Simulation summary

Task: estimate the PBEsol result for TaAu3SSe3 in R3m.
Answer: volume 26.6 Å^3/atom

Q: What does revTPSS give for RuB in I4_1md?
A: The volume is 10.0 Å^3/atom.

Q: What does PET-OMat-S (machine-learned potential) give for Pt9NiMn2 in P-3m1 (ε_biax = +1.6% in the (0001) plane)?
A: The volume is 15.2 Å^3/atom.

Task: estimate the rVV10 result for Hf3SSe3Te2 in P3m1.
Answer: volume 27.1 Å^3/atom

Task: estimate the revTPSS result for Zn4MoZr in F-43m.
Answer: volume 14.3 Å^3/atom

Q: What does SCAN+rVV10 give for ScCs2O6Cl in Fm-3m?
A: The volume is 13.2 Å^3/atom.

Q: What does SCAN+rVV10 give for K2RbLiOI2 in I4mm?
A: The volume is 33.1 Å^3/atom.

Task: estimate the HISS result for TaAlO4 in Cmmm.
Answer: volume 10.2 Å^3/atom
In the lab, TaAlO4 (C2/m) shows a volume of 11.73 Å³/atom (diffraction).